Computed values

Formula	Space group	System	Theory	Remark	Result	experimental value
RhIn6	P4/mmm, no. 123	-	HSE06	doubtful: it includes the strain energy of another functional's geometry	formation energy per atom -0.2 eV/atom	-
K3MgCuBiO6	C2, no. 5	-	PBEsol	-	magnetization M 0.1 μB per atom	-
CdBe2S2Se	Imm2, no. 44	[100] axis strained by +1.6%, remaining dimensions unchanged	r2SCAN	-	static dielectric constant 9	-
Al3BP3Sb	P3m1, no. 156	-	HSE06	-	formation energy per atom -0.2 eV/atom	-
ordered GaSb0.75As0.25	R3m, no. 160	-	PBEsol	-	atomic volume 27 Å^3/atom	-
Cu2AlGaTe4	I-4	-	PBEsol	-	hole effective mass mh* harmonically averaged over directions 0.191 m₀; G_Hill 25.91 GPa; E_Hill 67.52 GPa; ω_max(Γ) of the simulation cell 301.8 cm^-1; ΔH_mix relative to CuAlTe2 (I-42d) and CuGaTe2 (I-42d) 0.752 meV atom⁻¹; Poisson's ratio (Voigt–Reuss–Hill average) 0.303	-
In2WO6	P-31m, no. 162	-	HSE06	-	ω_max(Γ) of the simulation cell 854.9 cm^-1	-
MoW3Ge8	Immm	-	r2SCAN	-	density of electronic states g(E) within roughly 0.4 eV on either side of the Fermi level 0.218 states/eV per atom; ω_max(Γ) of the simulation cell 269.9 cm^-1; ΔH_mix relative to WGe2 (I4/mmm) and MoGe2 (I4/mmm) -1.207 meV atom⁻¹	-
Cd2BeSeTe2	Imm2, no. 44	-	PET-OMAD-S (machine-learned potential)	-	wavenumber of the lowest-lying optical phonon at the Brillouin zone centre (negative if imaginary) 36.11 cm^-1; directionally averaged lattice thermal conductivity κL at 300 K 3.543 W m-1 K-1; average κL at 300 K (isotopically pure) 3.614 W m-1 K-1	-
YMnFeGe2	I-4m2	-	LAK	-	magnetization M 1.2 μB per atom	-
boron nitride	F-43m, no. 216	[001] axis strained by +2%, remaining dimensions unchanged	r2SCAN+D3(BJ)	-	static dielectric constant 7	unstrained BN (F-43m): static permittivity 7.1 (300 K, infrared reflectivity)
ordered Sr0.75Ca0.25Sb2	Cm, no. 8	-	PET-OMat-S (machine-learned potential)	-	G_Hill 18.23 GPa; E_Hill 45.78 GPa; ω_max(Γ) of the simulation cell 156.0 cm^-1; ΔH_mix relative to SrSb2 (P21/m) and CaSb2 (P21/m) 5.059 meV atom⁻¹; Poisson's ratio (Voigt–Reuss–Hill average) 0.256; speed of sound (longitudinal, polycrystalline) 3.159 km/s	-